C12H12Br2Cl2CuN2 (P-1): calculated and measured properties

Volume. Calculations give 11.8 Å³/atom with r2SCAN+rVV10, 11.91 Å³/atom with r2SCAN+D3(BJ), 12.02 Å³/atom with HSE06+D3(BJ), 12.01 Å³/atom with PET-OMat-S+D3(BJ) (machine-learned potential), 11.9 Å³/atom with rVV10 and 12.32 Å³/atom with HSE06+D3. Experiment gives 12.40 Å³/atom (111 K, diffraction).